With DFT-HSE06, we obtain for Ge3Si (space group P-3m1) (-0.8% uniaxial strain along [0001]) a calculated Eg of 0.75 eV.
With DFT-PBE, we obtain for W2C (space group Pbcn) a ρ of 16.63 g/cm3, an avg. NN distance rNN of 2.113 Å, a lattice parameter a of 4.744 Å, a cell parameter along the b axis of 6.109 Å, a c lattice constant of 5.232 Å and an average W-site bond length (3 nearest neighbors) of 2.122 Å. When W2C (Pbcn) is measured, a = 4.719, b = 6.017, c = 5.181 Å (single crystal, single-crystal X-ray diffraction, on the paper's own axes). When W2C (hexagonal) is measured, the density is 17.3 g/cm³ (theoretical (fully dense), approximate).
Calculations on Eu2SrAlP3 (space group Cmce) with PBE+U yield a ΔEf of -1.07 eV per atom.
With CHGNet 0.3.0 (machine-learned potential), we obtain for BaPbTiSnO6 (space group P42/mmc) (-2.4% uniaxial strain along [001], other dimensions held) a strain energy of 6.110 meV/atom and an applied uniaxial stress (σ > 0 for tension) of -6.356 GPa.